Computed values

With a switching path (energies and Berry phases in r2SCAN+rVV10), we obtain for NbOBrCl (space group C2) an ideal switching field of 1.2 MV/cm.

Calculations on LiCaIrH6 (space group P3m1) with DFT (r2SCAN) yield a volume of 12.6 Å³/atom.

Calculations on rhombohedral perovskite CsGeI3 with hybrid DFT (HSE06) yield a formation energy of -0.90 eV/atom.

With r2SCAN, for the best-conducting or the mean polarisation, we obtain for BaBiPoTe2 (space group P4/nmm) (remark: above a zero of ε1 at 3.80 eV that is too damped to count) an energy of the lowest plasmon for the best-conducting or the mean polarisation of 12.84 eV.

Calculations on 1T-TaSe2 with optB86b-vdW yield a volume of 21.8 Å³/atom. As measured, TaSe2 (P63/mmc) has a volume of 21.58 Å³/atom (diffraction).

With DFT (r2SCAN), we obtain for Ac4Sb3Br (space group Pm-3m) a resistivity at 300 K of a square wire 8 nm wide in r2SCAN of 65.4 μΩ cm.

With DFT (r2SCAN), we obtain for RbNaNb2O6 (space group R3m) a volume of 13.1 Å³/atom.

Calculations on K5Li5Sb2 (space group P3m1) with phonons alone in r2SCAN, at 300 K yield a mean free path of electrons at 300 K in r2SCAN of 31.7 nm.

Calculations on Na6ZnO4 (space group P63mc) with G0W0 with spin-orbit coupling yield a calculated band gap of 4.17 eV.

Calculations on CeZr2O6 (space group Pca21) with DFT (PBEsol) yield a least principal strain coefficient in a field along the polar axis of 0.2 pC/N, a largest coupling of a shear thickness vibration of 1.9 %, a largest transverse coefficient e31,f of a clamped film of 1.63 C/m² and a largest harvesting figure e31,f²/ε of 9.1 GPa.

With r2SCAN+rVV10, we obtain for CsCuC2 (space group P42/mmc) a volume of 27.1 Å³/atom.

With phonons alone in r2SCAN, at 300 K, we obtain for ZrAl3-type Pd3In a mean free path of electrons at 300 K in r2SCAN of 38.1 nm.